| Crystal | Symmetry | System | measured | Method | Remark | Result |
|---|---|---|---|---|---|---|
| LiO$_8$ | Cm | at p = 3 GPa | - | PBEsol | without LO-TO splitting | highest-frequency Γ mode without LO–TO splitting 1518 cm^-1 |
| RhV | Cmmm | (100)-plane biaxial strain: +1.5% | unstrained RhV (P4/mmm): volume = 13.58 Å³/atom (diffraction) | HSE06 | - | V/N 13.5 Å^3/atom |
| hexagonal WSi2 | P6222 | +1% uniaxial strain along [1-100] | - | PBEsol | - | lowest optical phonon frequency at Γ (imaginary shown as negative) 153.9 cm^-1 |
| InZn$_3$Zr$_4$ | P4/mmm | - | - | r2SCAN | - | V/N 19.3 Å^3/atom |
| PbSn$_2$Si$_5$ | Cm | - | - | TASK | doubtful | m$_e$* 0.14 m0 |
| layered hexagonal MoMgN$_2$ | - | [0001] axis strained uniaxially by +1% | - | BEEF-vdW | - | E$_{strained}$ − E$_{unstrained}$ 1.420 meV atom⁻¹; uniaxial normal stress (compression negative) 4.817 GPa |
| tetragonal BaO$_2$ | - | (110)-plane biaxial strain: -1.5% | - | HSEsol | - | calculated lowest direct band-gap energy E$_{dir}$ 3.592 eV |
| HgTe | F$\bar{4}$3m | [110] axis strained uniaxially by -1.5% | HgTe (zinc blende, F-43m): highest zone-centre phonon = 116 cm⁻¹ (film, 1.5 K, resonant Raman scattering) | r2SCAN | without LO-TO splitting | highest-frequency Γ mode without LO–TO splitting 103 cm^-1 |
| CoAu5 | Cmmm | - | - | HISS | not the ground state | calculated electronic band gap 0.00 eV |
| Ag$_4$YLa$_3$Te$_8$ | P1 | - | - | PBEsol | - | calculated electronic band gap 0.79 eV |
| ordered Cd$_{0.75}$Zn$_{0.25}$S | R3m | - | - | r2SCAN | - | V/N 23.9 Å^3/atom |
| ThCaRb$_2$S$_4$ | P2/m | - | - | PBEsol | without LO-TO splitting | highest-frequency Γ mode without LO–TO splitting 289 cm^-1 |
| SnPbLi$_2$S$_2$Se$_2$ | C2 | - | - | PBEsol | - | V/N 23.2 Å^3/atom |
| PbSnSe2 | P4/mmm | -0.8% biaxial strain in the (001) plane | - | sX-LDA | - | V/N 26.9 Å^3/atom |
| RbGeP | R3m | - | - | PBEsol | - | lowest optical phonon frequency at Γ (imaginary shown as negative) 73.39 cm^-1 |
| AlGaSrTe$_2$S$_2$ | Pnc2 | - | - | PBEsol | - | m$_e$* 0.33 m0 |